{"formula": "Co2AuCuSn4", "sg": "P-3m1", "case": "(10-10) surface, 10.5 Å film", "xc": "HISS", "theoretical bandgap energy [eV]": 0.00}
{"formula": "tetragonal GaIn₃P₄", "sg": "I4̄2m, tetragonal", "xc": "GGA-PBEsol", "theoretical bandgap energy [eV]": 0.79, "experiment": "In0.75Ga0.25P (P63mc): band gap = 1.6 eV (nanostructure, 10 K, photoluminescence assigned to band-to-band emission)"}
{"formula": "monoclinic Al₂In₄Sr₃", "sg": "C2/m, monoclinic", "xc": "HSE", "theoretical bandgap energy [eV]": 0.00}
{"formula": "hexagonal FeGa₃Ge₂La₃", "sg": "P6̄2m, hexagonal", "case": "(101̄0) surface plane, 12.3 Å film", "xc": "r²SCAN+rVV10", "theoretical bandgap energy [eV]": 0.00}
{"formula": "Tl2HgSiTe4", "sg": "I-42m", "case": "(001) surface, 17.5 Å film", "xc": "GGA-PBEsol", "theoretical bandgap energy [eV]": 0.00}
{"formula": "tetragonal FePt₅Zn₄", "sg": "P4/mmm, tetragonal", "case": "(110) surface plane, 6.0 Å film", "xc": "HISS", "theoretical bandgap energy [eV]": 0.00}
{"formula": "trigonal AlGaNP", "sg": "P3m1, trigonal", "case": "(112̄0) surface plane, 3.5 Å film", "xc": "HSE06+D3(BJ)", "theoretical bandgap energy [eV]": 3.55}
{"formula": "orthorhombic Cs₂SbTl", "sg": "Imm2, orthorhombic", "case": "(100) surface plane, 6.9 Å film", "xc": "r²SCAN", "theoretical bandgap energy [eV]": 0.00}
{"formula": "trigonal ClCrS", "sg": "P3m1, trigonal", "case": "sheet, 1 layer", "xc": "HSE", "theoretical bandgap energy [eV]": 3.21}
{"formula": "MnGeO3", "sg": "C2/c", "xc": "HISS", "remark": "not the ground state", "theoretical bandgap energy [eV]": 3.44}
{"formula": "Mg2NiGa3", "sg": "Cmcm", "case": "(010) surface, 8.5 Å film", "xc": "HSE", "theoretical bandgap energy [eV]": 0.00}
{"formula": "YCu2Si2", "sg": "Fmmm", "xc": "HSE", "theoretical bandgap energy [eV]": 0.00}
{"formula": "V3Rh2", "sg": "I4/mmm", "case": "(110) surface, 8.3 Å film", "xc": "HISS", "theoretical bandgap energy [eV]": 0.00}
{"formula": "monoclinic AlF₁₀GaNa₄", "sg": "C2/m, monoclinic", "xc": "AK13", "theoretical bandgap energy [eV]": 8.67}
{"formula": "monoclinic MgP₄", "sg": "P2₁/c, monoclinic", "xc": "evGW0@r²SCAN", "theoretical bandgap energy [eV]": 1.37}
{"formula": "tetragonal CdHg₄Te₅", "sg": "I4̄m2, tetragonal", "case": "(100) surface plane, 9.2 Å film", "xc": "GGA-PBEsol", "theoretical bandgap energy [eV]": 0.68, "experiment": "bulk CdHg4Te5 (alloy, F-43m): band gap = 0.15 eV (295 K, standard empirical value)"}